r²SCAN run on B1 MnO (remark: not the ground state) finished: cell volume per atom = 11.0 Å3/atom [experiment: volume 10.96 Å³/atom (diffraction)]
GGA-PBEsol run on CrAlBr₆, 2D sheet, on the lattice of CrFeBr6 finished: electron affinity = 4.65 eV
GGA-PBEsol run on HfNb3O8 (I-42m) finished: calculated bandgap = 0.00 eV
GGA-PBEsol run on B2 NiMn (Pm-3m) finished: magnetization M = 2.16 Bohr magnetons per atom